C4H6N4O3S2 [P-1], at 1 GPa
functional: HISS
calculated VBM–CBM gap: 4.93 eV

2H-tantalum(IV) selenide, -1.2% uniaxial deformation along [1-100]
functional: HSE06+D3(BJ)
calculated VBM–CBM gap: 0.00 eV
measured: unstrained TaSe2 (2H, P63/mmc): band gap = 0 eV (a metal, no gap)

RbAg3I6 [Cmmm]
functional: MS-PBEl
calculated VBM–CBM gap: 0.00 eV

Al4Zr2C5 [R-3m], under biaxial strain of +0.75% in the (10-10) plane
functional: r2SCAN
calculated VBM–CBM gap: 0.00 eV

C20H13Br2N [P-1]
functional: TASK
calculated VBM–CBM gap: 3.47 eV

Mo2Ni [I4/mcm], under biaxial strain of +1.6% in the (001) plane
functional: HSE06
calculated VBM–CBM gap: 0.00 eV

Ti2Rh [I4/mmm], at 7.5 GPa
functional: HSE06
calculated VBM–CBM gap: 0.00 eV
measured: Ti2Rh (phase not stated) at ambient pressure: band gap = 0 eV (a metal, no gap)

C26H16S2 [P2_1/c]
functional: MS0
calculated VBM–CBM gap: 2.56 eV

InGa6Sb7 [R3]
functional: HISS
calculated VBM–CBM gap: 0.95 eV

C40 chromium disilicide [P6_222], under biaxial strain of +0.75% in the (0001) plane
functional: HSE06
calculated VBM–CBM gap: 1.39 eV
measured: unstrained CrSi2 (P6222): band gap = 0.35 eV

Ag2TeCl6 [R-3], R3 ordered phase, 67% dissimilar pairs
functional: HSE12s
calculated VBM–CBM gap: 3.48 eV

Ba3Fe3Si2TaO14 [P321], spins up-up-down
functional: r2SCAN
calculated VBM–CBM gap: 2.53 eV